DFT results

PBE+D3(BJ)+SOC gives CuPt-ordered Ga2SbAs [R3m] a N(E) within ~0.2 eV of E<sub>F</sub> of 0.049 states/eV per atom.

PW91 gives CoAgCu<sub>2</sub> [P2, monoclinic] a N(E) within ~0.2 eV of E<sub>F</sub> of 0.832 states/eV per atom, a degree of spin polarisation around E<sub>F</sub> of -60.36 % and a largest single-site spin moment (m<sub>max</sub>) of 1.495 μ_B.

revTPSS gives Mn3AsC [Pm-3m] (remark: not the ground state) a N(E) within ~0.2 eV of E<sub>F</sub> of 0.812 states/eV per atom, a degree of spin polarisation around E<sub>F</sub> of 26.58 % and a largest single-site spin moment (m<sub>max</sub>) of 0.997 μ_B.

PBE+U gives MnO [P4<sub>2</sub>/mmc, tetragonal] (remark: not the ground state) a N(E) within ~0.2 eV of E<sub>F</sub> of 0.211 states/eV per atom, a Fermi velocity averaged over the Fermi surface of 2.885 10⁵ m/s, a degree of spin polarisation around E<sub>F</sub> of 52.65 % and a largest single-site spin moment (m<sub>max</sub>) of 4.559 μ_B. Measurements on MnO (Fm-3m) find an ordered moment of 5 μB (for Mn, neutron diffraction).

RPBE predicts that rhombohedral LaFeO<sub>3</sub> has a N(E) within ~0.2 eV of E<sub>F</sub> of 0.545 states/eV per atom and a largest single-site spin moment (m<sub>max</sub>) of 2.918 μ_B. Experimentally, LaFeO3 (Pnma) has an ordered moment of 4.4 μB (for Fe, at 110 K, by neutron diffraction, on a polycrystal).

rSCAN gives a 2D sheet of TiSSe a N(E) within ~0.2 eV of E<sub>F</sub> of 0.206 states/eV per atom.

DFT-LDA predicts that Cr3Si-type V<sub>3</sub>Ge has a N(E) within ~0.2 eV of E<sub>F</sub> of 1.510 states/eV per atom.

DFT (PBEsol) predicts that delta-TiH<sub>2</sub> [Fm-3m, cubic] has a N(E) within ~0.2 eV of E<sub>F</sub> of 0.564 states/eV per atom and a Fermi velocity averaged over the Fermi surface of 1.942 10⁵ m/s.

DFT (PBE) predicts that PtPdGeSi [Pmc2<sub>1</sub>, orthorhombic] has a N(E) within ~0.2 eV of E<sub>F</sub> of 0.283 states/eV per atom.

optB86b-vdW gives NbWS3Se [P3m1] (+2% uniaxial strain along [11-20], other dimensions held) a N(E) within ~0.2 eV of E<sub>F</sub> of 0.458 states/eV per atom.

DFT (PBE) gives Ge<sub>3</sub>C [C2/m, monoclinic] a N(E) within ~0.2 eV of E<sub>F</sub> of 0.318 states/eV per atom.

DFT (PBEsol) gives WVO<sub>4</sub> [Cmmm, orthorhombic] (-2% (001) biaxial strain) a N(E) within ~0.2 eV of E<sub>F</sub> of 0.586 states/eV per atom.

DFT-LDA predicts that Ta<sub>2</sub>NbCrV<sub>2</sub>C<sub>4</sub> [Pm, monoclinic] has a N(E) within ~0.2 eV of E<sub>F</sub> of 0.600 states/eV per atom and a largest single-site spin moment (m<sub>max</sub>) of 0.000 μ_B.

DFT (r2SCAN) gives Ti<sub>2</sub>CN [P4/mmm, tetragonal] a N(E) within ~0.2 eV of E<sub>F</sub> of 0.303 states/eV per atom and a Fermi velocity averaged over the Fermi surface of 6.276 10⁵ m/s.

revPBE predicts that BiPd [P6<sub>3</sub>/mmc, hexagonal] has a N(E) within ~0.2 eV of E<sub>F</sub> of 0.461 states/eV per atom and a Fermi velocity averaged over the Fermi surface of 8.522 10⁵ m/s.

DFT (r2SCAN) gives Co<sub>7</sub>Ni [Pmm2, orthorhombic] (ε<sub>biax</sub> = +1.5% in the (001) plane, all other strains zero) a N(E) within ~0.2 eV of E<sub>F</sub> of 0.820 states/eV per atom, a degree of spin polarisation around E<sub>F</sub> of -70.81 %, a largest single-site spin moment (m<sub>max</sub>) of 1.869 μ_B, an energy difference ΔE with respect to the unstrained lattice of 7.000 meV per atom and an average in-plane stress (tensile positive) of 6.992 GPa.

DFT (PBEsol) predicts that Ag<sub>3</sub>Cu<sub>3</sub>Sn<sub>2</sub> [Pm, monoclinic] (ε = +2% along [001], all other strain components zero) has a N(E) within ~0.2 eV of E<sub>F</sub> of 0.258 states/eV per atom, an energy difference ΔE with respect to the unstrained lattice of 2.182 meV per atom and a uniaxial normal stress (compression negative) of 2.363 GPa.

DFT (PBEsol) predicts that MgLaHg2 [Fm-3m] (+2% uniaxial strain along [110], other dimensions held) has a N(E) within ~0.2 eV of E<sub>F</sub> of 0.509 states/eV per atom and a Fermi velocity averaged over the Fermi surface of 7.061 10⁵ m/s.

DFT (PBE) predicts that CuGaO<sub>2</sub> [Cmc2<sub>1</sub>, orthorhombic] (-1.5% (001) biaxial strain) has a N(E) within ~0.2 eV of E<sub>F</sub> of 0.394 states/eV per atom.

DFT (PBE) predicts that alpha-Sn has a N(E) within ~0.2 eV of E<sub>F</sub> of 0.080 states/eV per atom, an isotropic shear modulus μ (Hill approximation) of 20.68 GPa, a Young's modulus E in the Hill approximation of 52.07 GPa, an elastic constant C<sub>11</sub> of 55.59 GPa, an elastic constant C<sub>12</sub> of 26.27 GPa and an elastic constant C<sub>44</sub> of 26.03 GPa. Experiment gives it a C11 of 70 GPa (inelastic neutron scattering data), a C12 of 29 GPa (diamond) and a C44 of 36.2 GPa (semiconducting form). Experiment gives Sn (I41/amd) a shear modulus of 19 GPa (single crystal) and a Young's modulus of 55 GPa (298 K).

DFT (PBEsol) predicts that Ta<sub>2</sub>TiC<sub>3</sub> [P-3m1, trigonal] (-2.25% (11-20) biaxial strain) (remark: doubtful: the average over energy may be far from the value at the Fermi level itself, and can even change the other way) has a N(E) within ~0.2 eV of E<sub>F</sub> of 0.317 states/eV per atom.

vdW-DF2 gives WMoO6 [P4/mmm] a N(E) within ~0.2 eV of E<sub>F</sub> of 0.129 states/eV per atom.

DFT (PBEsol) gives PbHgSeTe [P4/mmm, tetragonal] (4 GPa) a N(E) within ~0.2 eV of E<sub>F</sub> of 0.253 states/eV per atom and a Fermi velocity averaged over the Fermi surface of 7.405 10⁵ m/s.

SCAN predicts that SiGa [I-4m2, tetragonal] has a N(E) within ~0.2 eV of E<sub>F</sub> of 0.406 states/eV per atom and a Fermi velocity averaged over the Fermi surface of 12.15 10⁵ m/s.